Simulation summary

Formula, Space group, Case, Functional, Remark, Result, experiment
alpha-divanadium pentoxide, "Pmmn, no. 59", "H on the O site (1-fold site), doped with 5% hydrogen", GGA-PBEsol, "doubtful: the moment doesn't fit the electron count, so bands are partly filled on this k-mesh", theoretical widest gap near the Fermi level 1.355 eV; theoretical gap between filled and empty levels 0.000 eV, "undoped V2O5 (orthorhombic, Pmmn): optical gap = 2.2 eV (single crystal, optical absorption edge)"
Ag4In2B2PSe7, "P1, no. 1", dopant pair: middle, PBEsol+D3(BJ), -, theoretical widest gap near the Fermi level 0.457 eV; theoretical gap between filled and empty levels 0.000 eV, -
Ca2MgO3, Immm, "S substituting for O (site 2 of 2), 1 in 15", HSE06, -, theoretical widest gap near the Fermi level 5.213 eV; theoretical gap between filled and empty levels 5.213 eV, -
La2CrO6, C2/c, -, HSE06, -, theoretical widest gap near the Fermi level 3.542 eV; theoretical gap between filled and empty levels 3.542 eV, "band gap = 2.39 eV (powder, diffuse reflectance absorption edge)"
AgInHfS4, "Imma, no. 74", "neutral Hf-site vacancy, cell size N_atoms = 56", HSE06, "doubtful: the run may have ended in a false, metastable or unconverged electronic or spin state", theoretical widest gap near the Fermi level 1.551 eV; theoretical gap between filled and empty levels 0.000 eV, -
Sb4SeTe5, Cm, "neutral Te vacancy (site 2 of 5), 30-atom cell", HSE06+D3, -, theoretical widest gap near the Fermi level 0.515 eV; theoretical gap between filled and empty levels 0.515 eV, -
CdZn5S5Se, "Cm, no. 8", -, WC, -, theoretical widest gap near the Fermi level 1.485 eV; theoretical gap between filled and empty levels 1.485 eV, -
Mo2SSe2Te, -, 2D sheet, HSE06, -, theoretical widest gap near the Fermi level 1.831 eV; theoretical gap between filled and empty levels 1.831 eV, -
LuCuO3, "Pnma, no. 62", "F on the O site (next to 2 Cu), 1 in every 24 substituted", HSE06, -, theoretical widest gap near the Fermi level 0.595 eV; theoretical gap between filled and empty levels 0.275 eV; net spin moment of the cell 1 μB; largest spin moment on one atom 0.465 μB, -
β-Li3PO4, Pmn21, -, GW (G₀W₀@r2SCAN), -, theoretical widest gap near the Fermi level 9.202 eV; theoretical gap between filled and empty levels 9.202 eV, "Li3PO4 (γ, Pnma): band gap = 8.0 eV (single crystal)"
Ga8As7Sb, P3m1, "Al substituting for Ga (site 8 of 8), 12.5% Al", HSE06, -, theoretical widest gap near the Fermi level 0.615 eV; theoretical gap between filled and empty levels 0.615 eV, -
ZnInF5, "C2/c, no. 15", -, HSE06, -, theoretical widest gap near the Fermi level 5.601 eV; theoretical gap between filled and empty levels 5.601 eV, -
ZrS2 (zirconium disulphide), -, "vanadium on the Zr site in a sheet, doped with 11.1% vanadium", HSE06, doubtful, theoretical widest gap near the Fermi level 1.334 eV; theoretical gap between filled and empty levels 1.334 eV, -
Mg3Cd2Zn3Se8, "Pm, no. 6", "Hg on the Zn site (site 2 of 3), 1 in every 6 substituted", GW (G₀W₀@r2SCAN), -, theoretical widest gap near the Fermi level 2.313 eV; theoretical gap between filled and empty levels 2.313 eV, -
ScAl2B3N6, Cm, "neutral B vacancy (site 2 of 3), 36-atom cell", r²SCAN, -, theoretical widest gap near the Fermi level 1.655 eV; theoretical gap between filled and empty levels 1.189 eV, -
Zn3Ga2Sn3N8, P-4, -, r²SCAN, -, theoretical widest gap near the Fermi level 0.534 eV; theoretical gap between filled and empty levels 0.534 eV, -